First-principles data

We ran M08-HX on Al2 As1 In2 P2 Sb1 (space group P1, triclinic) and found that its calculated band gap is 3.45 eV.
We ran OFR2 on Co4 Er1 Mn1 (space group F4̄3m, cubic) and found that its calculated band gap is 0.00 eV.
When Ca1 S4 Sr1 (space group P2/c, monoclinic) is calculated with DD-r2SCANH, the calculated band gap is 3.25 eV.
In experiments on unstrained Se1 Ta2 (P4/nmm), the band gap is 0 eV (a metal, no gap). When Se1 Ta2 (space group P4/nmm, tetragonal) ((001) biaxial strain, ε = +3%) is calculated with HSE06+D3(BJ), the calculated band gap is 0.00 eV.
When Ge1 Hf3 O8 (space group Immm, orthorhombic) is calculated with WC, the calculated band gap is 2.26 eV.
We ran r2SCAN on Ga2 In5 Sb7 (space group R3m, rhombohedral) and found that its calculated band gap is 0.00 eV.
When Ir1 Nb5 (space group P2/m, monoclinic) is calculated with optB88-vdW, the calculated band gap is 0.00 eV.
When HfPdCoSi2 (space group I-4m2) is calculated with HSE06, the calculated band gap is 0.00 eV.
When Bi1 Ga1 O2 S1 (space group P4mm, tetragonal) is calculated with DD-RSH-CAM, the calculated band gap is 2.80 eV.
When HfZrN2O (space group I4mm) is calculated with HSE06, the calculated band gap is 2.85 eV.
We ran r2SCAN on N3 Ru1 Ta1 V1 (space group P3, trigonal) and found that its calculated band gap is 0.00 eV.
We ran r2SCAN on MgAg2TiSe4 (space group I-4) and found that its calculated band gap is 1.35 eV.
When HfScInAl (space group I4/mmm) is calculated with HSE06, the calculated band gap is 0.00 eV.
When Co2 Ga1 Ta1 (space group Fm3̄m, cubic) ((001) biaxial strain, ε = -3.6%) is calculated with LDA, the calculated band gap is 0.00 eV.
We ran r2SCAN on Sr2PdPtSb2 (space group Pc) (on the lattice of Sr2PdPtAs2) and found that its calculated band gap is 0.00 eV.
We ran r2SCAN on Al1 Mn2 Pb1 (space group I4mm, tetragonal) and found that its calculated band gap is 0.00 eV.
When S4 Se2 Sn2 Zr1 (space group P3m1, trigonal) is calculated with LDA, the calculated band gap is 0.45 eV.
We ran HISS on GaBNSb (space group Cm) and found that its calculated band gap is 0.00 eV.
When chalcopyrite GaAlAs₂ is calculated with r2SCANh, the calculated band gap is 2.23 eV.
We ran PBEsol on Ga1 Ir2 Si1 Sr2 (space group P4mm, tetragonal) (at the lattice parameters of Sr₂Ir₂GaGe) and found that its calculated band gap is 0.00 eV.
Experiment gives YCuO2 (phase not stated) an optical gap of 3.5 eV. We ran mBJ on delafossite YCuO2 (space group R-3m) and found that its calculated band gap is 2.74 eV.
We ran r2SCAN+D3(BJ) on As2 Ba1 O11 V2 (space group R3̄m, rhombohedral) (at the lattice parameters of BaTa₂As₂O₁₁) and found that its calculated band gap is 0.60 eV.
We ran PBEsol on Al1 B1 Ga4 P6 (space group P3m1, trigonal) and found that its calculated band gap is 0.67 eV.
When strontium hexafluorotitanate (space group R3̄m, rhombohedral) is calculated with r2SCAN0, the calculated band gap is 7.75 eV.
When YAu2Ga2 (space group I4/mmm) is calculated with r2SCAN+SOC, the calculated band gap is 0.00 eV.
When Ta1 W3 (space group Ama2, orthorhombic) is calculated with HISS+SOC, the calculated band gap is 0.00 eV.
We ran HSE06+D3(BJ) on S1 Te2 Zr1 (space group P2₁/m, monoclinic) and found that its calculated band gap is 0.00 eV.
We ran HSE06 on Co2 W1 (space group Fd3̄m, cubic) (at the lattice parameters of TaCo₂) and found that its calculated band gap is 0.00 eV.
We ran evGW0@r2SCAN on Cd1 F6 Ga1 In1 (space group P312, trigonal) ((0001) biaxial strain, ε = +2.4%) and found that its calculated band gap is 5.59 eV.
When Ca1 Ni4 O8 (space group R3̄m, rhombohedral) ((0001) biaxial strain, ε = +1.5%) is calculated with HSE06, the calculated band gap is 1.53 eV.
Measurements on AgInS2 (chalcopyrite, I-42d) find a band gap of 1.9 eV (direct, at unspecified low temperature, electroreflectance). When CuAu-ordered silver indium sulfide is calculated with r2SCAN+SOC, the calculated band gap is 0.62 eV.
When Cd2HgS2Se (space group Imm2) is calculated with MN12-SX, the calculated band gap is 1.08 eV.